{"compound": "trigonal ScGe2InTe5", "space_group": "P3m1", "method": "rev-vdW-DF2", "volume [Å3/atom]": 29}
{"compound": "rock-salt HgTe", "space_group": "Fm-3m", "method": "r2SCAN", "volume [Å3/atom]": 28, "experimental value": "HgTe (F-43m): volume 33.70 Å³/atom (diffraction)"}